Task: estimate the rev-vdW-DF2 result for a 2D form of CdAlCl₄ (P1̄) (2 layers).
Answer: electron band mass 0.92 mₑ

Q: What does r²SCAN+rVV10 give for a neutral Nb-on-Sn antisite (site 2 of 2) in NbMoSn2S8 (Pmm2) (24-atom cell)?
A: The average outward displacement of the defect's nearest neighbors is -0.114 angstrom and the maximum change in position of a host atom is 0.174 angstrom.

Task: estimate the DFT-r2SCAN result for the (100) surface plane of β-LaS₂ (8.0 Å film).
Answer: electron affinity (EA) 4.12 eV

Task: estimate the DFT-PBEsol result for KCN6O2 (P-1).
Answer: elastic-constant Debye temperature TD 264.9 K

Q: What does DFT-HSE06 give for the (100) surface plane of MgCdO₂ (Pmmn) (9.4 Å film)?
A: The electron affinity (EA) is 3.74 eV.

Task: estimate the DFT-HSE06 result for the (001) surface plane of tetragonal YNbO₄ (I4₁/a) (5.4 Å film).
Answer: surface energy per unit area 0.82 J/m²

Task: estimate the DFT-HSE06 result for the (100) surface of ScNbPt2Sn2 (Pmn21) (4.4 Å film) (remark: doubtful: it includes the strain energy of another functional's geometry).
Answer: surface energy per unit area 1.71 J/m²

Q: What does PET-MAD-S 1.6 (machine-learned potential) give for Ra substituting for Rb in Rb2Cu2ZrS4 (P-1) (1 in 6)?
A: The substitution energy E_sub is -0.71 eV.

Task: estimate the optB88-vdW result for Y₈C₄Bi (C2/m).
Answer: DOS within ~0.4 eV of EF 0.746 states/eV per atom

Q: What does DFT (LDA) give for the point defect Sn_Co in fluorite-type CoSi₂ (1 in 8) (remark: doubtful: it includes the strain energy of another functional's geometry)?
A: The substitution energy E_sub is 4.37 eV.

Q: What does TM give for the point defect Hᵢ⁰ in MgFeCr₄O₈ (Imm2) (28-atom cell)?
A: The DOS within ~0.4 eV of EF is 0.135 states/eV per atom, the spin polarization ratio near the Fermi energy is -95.73 %, the net μ_spin per cell is 7 Bohr magnetons and the maximum spin magnetic moment on a single atom is 3.326 Bohr magnetons.

Q: What does r²SCAN+rVV10 give for the (112̄0) surface plane of MgSc₂MnO₆ (R3̄) (7.9 Å film)?
A: The maximum spin magnetic moment on a single atom is 2.621 Bohr magnetons.

Q: What does MEAM (force field) give for Ni₆Mn₅Fe (C2/m)?
A: The Hill-averaged shear modulus GH is 59.58 GPa, the Young's modulus E in the Hill approximation is 159.3 GPa, the highest Gamma-point phonon wavenumber of the calculated cell is 274.9 cm-1, the E_mix (ref. NiFe and NiMn, both P2/m) is -2.980 meV per atom, the polycrystalline Poisson's ratio ν (Hill average) is 0.337 and the speed of sound (longitudinal, polycrystalline) is 5.463 km s⁻¹.

Task: estimate the SevenNet-0 (machine-learned potential) result for NaSr₃Sb₂H (Immm).
Answer: formation energy per atom -0.89 eV atom⁻¹

Q: What does DFT-r2SCAN give for the point defect Si_Ge in Ca₃PdIn₃Ge₂ (P31m) (1 in 6) (remark: doubtful: the k-mesh, or the interpolation on it, may be too coarse)?
A: The DOS within ~0.4 eV of EF is 0.308 states/eV per atom.

Task: estimate the PET-OMat-S (machine-learned potential) result for CaPd₂InGa (P4/nmm).
Answer: wavenumber of the lowest-lying optical phonon at the Brillouin zone centre (negative if imaginary) 39.81 cm-1

Q: What does DFT-r2SCAN give for the (010) surface of Ca2Ni (Pnma) (7.9 Å film)?
A: The WF is 2.76 eV.

Task: estimate the DFT-HSE06 result for the (010) surface plane of YTaN₂O (Pmc2₁) (12.2 Å film).
Answer: calculated Eg^dir 3.436 eV
Experiment gives bulk YTaN2O (alloy, Pnma) a band gap of 2.1 eV (diffuse reflectance).

Q: What does DFT-HSE06 give for the point defect S_O (next to 1 Cu and 2 Ta) in CuTaO₃ (C2/m) (4.17% S)?
A: The calculated largest gap near EF is 2.681 eV and the calculated energy gap between occupied and unoccupied states is 2.681 eV.
In experiments on undoped CuTaO3 (R-3c), the band gap is 2.23 eV (powder, diffuse reflectance).

Q: What does MACE-MPA-0 (machine-learned potential) give for the (101̄0) surface plane of Y₃PtGa₃Sn₂ (P6̄2m) (6.3 Å film)?
A: The surface energy per unit area is 0.87 J/m².

Task: estimate the EAM (force field) result for ZrAg₄ (C2/m).
Answer: bulk modulus K 95 GPa

Q: What does DFT-PBEsol give for Hf2TiSiGe (Cm)?
A: The calculated bandgap is 0.00 eV.

Task: estimate the optB86b-vdW result for the point defect Au_Pd (site 1 of 2) in D024 TiPd₃ (P6₃/mmc) (1 in 36).
Answer: DOS within ~0.4 eV of EF 0.598 states/eV per atom

Task: estimate the DFT-PBEsol result for the point defect v_Si⁰ in CaPd₂SiP (I4mm) (25-atom cell, from the pure elements).
Answer: energy of formation 2.05 eV